According to WC, CrPdOSe (Pm, monoclinic) (ε_[001] = +1.6%, uniaxial) has a net magnetization of 0.0 μB per atom.
At the PBE+D3(BJ) level, hexagonal Mo₂VReS₈ (P6̄m2, hexagonal) shows a DOS near E$_F$ (about ±0.4 eV) of 0.360 states/eV per atom, a spin polarisation of the electronic states near the Fermi level of 4.41 % and a maximum atom-resolved spin moment of 0.569 μ_B.
According to vdW-DF-cx, BiTe (R$\bar{3}$m, rhombohedral) (+0.5% biaxial strain parallel to (0001)) has a DOS near E$_F$ (about ±0.2 eV) of 0.617 states/eV per atom, an E(ε) − E(0) of 0.344 meV per atom and a mean biaxial stress (tension positive) of 0.306 GPa.
At the DFT-PBE level, a freestanding sheet of ZrSnSe$_4$ shows a computed E$_g$ of 0.0 eV.
At the PET-OMat-S (machine-learned potential) level, L12-ordered Fe$_3$Pt (ε_[001] = +2%, uniaxial) shows an average volume per atom of 13 Å³/atom. As measured, unstrained Fe3Pt (Pm-3m) has a volume of 12.97 Å³/atom (diffraction).
At the DFT-PBEsol level, CuFePt$_2$F$_{12}$ (P$\bar{1}$, triclinic) (ε_[100] = -2.25%, uniaxial) shows a computed E$_g$ of 0.0 eV.
At the SevenNet-0 (machine-learned potential) level, Cs$_2$PbO$_3$ (Cmcm, orthorhombic) shows a ΔE$_f$ of -1.2 eV atom⁻¹.
At the DFT (LDA) level, HgSO$_4$ (F$\bar{4}$3m, cubic) shows a CBM effective mass of 0.44 m_e.
At the DFT-PBE level, ScTiTaO6 (P42nm) shows a hole eff. mass (directional harmonic avg.) of 2.357 m_e.
At the DFT (LDA) level, SnSiO$_4$ (C2, monoclinic) shows a computed smallest valence-to-conduction band gap at the same k-point of 2.325 eV.
At the DFT-HSE06 level, SnSiGe$_2$ (P$\bar{4}$m2, tetragonal) (remark: doubtful: the step to a band edge, which was taken from another method's bands, may not hold here) shows a computed smallest valence-to-conduction band gap at the same k-point of 0.717 eV.
At the r2SCAN+rVV10 level, Ge$_2$VSbS$_5$ (P3m1, trigonal) shows a net magnetization of 0.2 μB per atom.
According to DFT-PBEsol, Hf$_3$Ti$_2$NbN$_6$ (Amm2, orthorhombic) (ε_[100] = +1.5%, uniaxial) has a length of lattice vector a of 4.473 Å, a b-axis length of 4.397 Å, a c of 13.19 Å, a density ρ of 10.34 g/cm^3, a mean nearest-neighbour (NN) spacing of 2.142 Å and a shortest bond length from Ti to its first coordination sphere of 2.133 Å.
At the DFT-PBEsol level, MgGeN$_2$ (R$\bar{3}$m, rhombohedral) shows an average volume per atom of 9 Å³/atom.
According to PET-OMat-S (machine-learned potential), W$_2$Ge (Ibam, orthorhombic) has a ΔE$_f$ of 0.3 eV atom⁻¹.
At the PBE+U level, CoZnO2 (P3m1) (P3m1 order with 33% unlike pairs) shows a maximum atom-resolved spin moment of 2.762 μ_B.
At the DFT-PBEsol level, rhombohedral double perovskite Ba$_2$BiSbO$_6$ (+1.6% biaxial strain parallel to (10$\bar{1}$0)) shows an E(ε) − E(0) of 1.945 meV per atom and a mean biaxial stress (tension positive) of 2.078 GPa.
At the RPBE level, rock-salt HfC (-2.4% biaxial strain parallel to (001)) shows an average volume per atom of 12 Å³/atom.
At the PET-MAD-S 1.6 (machine-learned potential) level, LaPtSb (P$\bar{6}$m2, hexagonal) shows an arithmetic mean of the Voigt and Reuss shear moduli of 27.54 GPa, an E$_{Hill}$ of 74.40 GPa, an elastic stiffness constant C$_{11}$ of 149.6 GPa, an elastic stiffness constant C$_{12}$ of 114.1 GPa, an elastic stiffness constant C$_{13}$ of 42.40 GPa and an elastic stiffness constant C$_{33}$ of 99.96 GPa.
According to PET-MAD-S 1.6 (machine-learned potential), K$_2$Na$_3$F$_5$ (I4/mmm, tetragonal) has a ΔE$_f$ of -2.9 eV atom⁻¹.
At the DFT-PBE level, Co4Al3Si (R3) (+1.6% biaxial strain in the (0001) plane) shows a DOS near E$_F$ (about ±0.2 eV) of 0.769 states/eV per atom, a spin polarisation of the electronic states near the Fermi level of -3.80 %, a maximum atom-resolved spin moment of 0.501 μ_B, an E(ε) − E(0) of 5.674 meV per atom and a mean biaxial stress (tension positive) of 4.909 GPa.
At the CHGNet 0.3.0 (machine-learned potential) level, CdMnTe$_2$ (Cmmm, orthorhombic) (+1% biaxial strain parallel to (100)) shows an E(ε) − E(0) of 1.040 meV per atom and a mean biaxial stress (tension positive) of 0.601 GPa.
At the DFT-r2SCAN level, tetragonal In₂TiMoO₆ (P4/mmm, tetragonal) (remark: doubtful) shows a DOS near E$_F$ (about ±0.2 eV) of 0.478 states/eV per atom.
At the PW91 level, TiO$_2$-II (at 6 gigapascals) shows a computed smallest valence-to-conduction band gap at the same k-point of 2.710 eV. When TiO2 (anatase, I41/amd) at ambient pressure is measured, the smallest direct gap is 3.5 eV.